Co2Fe3 (C2/m, #12) by MACE-MPA-0 (machine-learned potential) → bulk modulus B_0 208 GPa
Y3Ti3Al2C2 (P4mm, #99), +4.5% (100) biaxial strain, out-of-plane dimension fixed by DFT-LDA → DOS within ~0.2 eV of E_F 0.808 states/eV per atom
PdNiZn2 (P4/mmm, #123), uniaxially strained by -1.6% along [110] by DFT (PBE) → DOS within ~0.2 eV of E_F 0.494 states/eV per atom, ⟨v_F⟩ 5.336 10⁵ m/s, E_strained − E_unstrained 0.467 meV atom⁻¹, uniaxial stress σ (positive in tension) 0.224 GPa
bismuth telluride, nanosheet, biaxial in-plane strain ε = +1% by PBE+D3(BJ) → calculated electronic band gap 0.96 eV
BaSrNI (R3m, #160) by PET-OMAD-S (machine-learned potential) → G_VRH 20.81 GPa, VRH-averaged elastic modulus E 52.98 GPa, C11 69.91 GPa, C12 25.18 GPa, C13 22.44 GPa, C33 70.65 GPa
CdGaS2Cl (P2/m, #10) by DFT-LDA (remark: doubtful) → static dielectric constant 18.9
antimony(III) oxyfluoride (P21/c, #14) by PBE+D3(BJ) (remark: doubtful) → lattice parameter b 6.378 angstrom, unit cell dimension c 5.326 angstrom
InAu2Sb3 (P3m1, #156) by PET-OMAD-S (machine-learned potential) → bulk modulus B_0 57 GPa
rubidium auride (Pm-3m, #221), using the CsAu cell parameters by HSE06+D3(BJ) → calculated minimum direct energy gap 2.025 eV
AgTe (F-43m, #216) by DFT (PBE) → mean atomic volume 31.7 Å³ per atom [experiment: AgTe (Pnma): volume = 25.74 Å³/atom (diffraction)]
CuPb2Sn2 (Ccc2) by r2SCAN meta-GGA → DOS within ~0.2 eV of E_F 0.497 states/eV per atom
WTeO6, sheet by DFT (PBE) (remark: doubtful) → work function Φ 9.01 eV
zinc-blende gallium phosphide, -2% biaxial strain parallel to (110) by DFT (PBEsol) → directional harmonic mean hole mass ⟨1/m_h*⟩⁻¹ 0.219 m_e, E_strained − E_unstrained 9.909 meV atom⁻¹, half-trace of the in-plane stress tensor (compression negative) -3.877 GPa [experiment: unstrained GaP (sphalerite, F-43m): hole mass = 0.67 m_e]
AlSb (R-3m), at 2 GPa by DFT (PBEsol) → C44 10.92 GPa
Ti5RuAl10 (P4mm, #99) by DFT-LDA → DOS within ~0.4 eV of E_F 0.542 states/eV per atom
hafnium titanate (R-3m, #166) by DFT (PBE) → ρ 7.853 g cm⁻³, mean nearest-neighbor separation 2.112 angstrom, unit-cell edge length a 3.538 angstrom, unit cell dimension c 16.99 angstrom, mean distance d_avg of the 8 nearest atoms from the Ti site 2.122 angstrom [experiment: HfTiO4 (Pbcn): density = 7.21 g/cm³]
Pb2HfNbO6 (P4/mmm, #123) by r2SCAN+rVV10 → calculated electronic band gap 0.00 eV
AgCuO (Cmcm, #63) by rSCAN (remark: doubtful: it includes the strain energy of another functional's geometry) → E_form -0.30 eV/atom
KScSn2O6 (Amm2, #38), at 4 GPa by DFT (PBEsol) → mean atomic volume 12.8 Å³ per atom
Ba2AgSb (Fm-3m, #225), +3% biaxial strain parallel to (001) by SevenNet-l3i5 (machine-learned potential) → E_strained − E_unstrained 10.07 meV atom⁻¹, half-trace of the in-plane stress tensor (compression negative) 1.421 GPa
CrTiCN (P4/mmm) by LAK (remark: not the ground state) → magnetization M 0.69 μB/atom
B3As2Sb (Imm2), Cm order by DFT (PBE) → unit-cell edge length a 3.513 angstrom, lattice parameter b 10.54 angstrom, unit cell dimension c 4.977 angstrom, ρ 5.478 g cm⁻³, mean nearest-neighbor separation 2.112 angstrom
ZnAl (R-3m) by r2SCAN meta-GGA → mean atomic volume 15.3 Å³ per atom
HfWO4 (Pc, #7) by SevenNet-0 (machine-learned potential) (remark: without LO-TO splitting) → highest phonon wavenumber at q = 0 (without LO–TO splitting) 584 1/cm
tin diselenide (P6222, #180) by HSE06 hybrid DFT → calculated electronic band gap 0.87 eV [experiment: SnSe2 (P-3m1): band gap = 1.2 eV (300 K, optical absorption)]
In8N7As (R3, #146) by PET-OMat-S (machine-learned potential) (remark: without LO-TO splitting) → highest phonon wavenumber at q = 0 (without LO–TO splitting) 516 1/cm
PtPdNi2Si4 (Pm, #6) by RPBE → DOS within ~0.2 eV of E_F 0.312 states/eV per atom
sodium hydroxide (Pbcm, #57), +0.75% biaxial strain parallel to (010) by DFT (PBE) → calculated minimum direct energy gap 3.418 eV
Cs2LiMn3F12 (R-3m) by r2SCAN meta-GGA → maximum local spin moment 3.740 μB
Ta3NbIr8 (P3m1, #156), using the Ta3NbCo8 cell parameters by DFT-LDA → DOS within ~0.4 eV of E_F 0.744 states/eV per atom
GeSi11 (Cm, #8) by DFT (PBE) → mean atomic volume 20.7 Å³ per atom
Mg3Zn2O5 (R-3m, #166) by DFT (PBEsol) (remark: doubtful) → directional harmonic mean hole mass ⟨1/m_h*⟩⁻¹ 1.183 m_e